First-principles data

Compound  Symmetry  System  experiment  Method  Result
L21 LaCu$_{2}$In(110) surface  -  4.8-Å-thick slab  -  DFT-PBEsol  density of states within about 0.2 eV of the Fermi level 0.661 states/eV per atom
wurtzite GaSb  P63mc  (11-20) surface, 10.8 Å film  GaSb (P63mc): band gap = 0.84 eV (nanostructure, monochromated valence EELS onset)  PBEsol+D3  theoretical band gap 0.92 eV
W$_{2}$MoGe$_{2}$Si$_{4}$(100) surface  Fmm2  9.2-Å-thick slab  -  DFT-PBEsol  surface energy 2.30 J/m2
HfTiSi2  Pmc21  -  -  DFT-PBEsol  density of states within about 0.2 eV of the Fermi level 0.270 states/eV per atom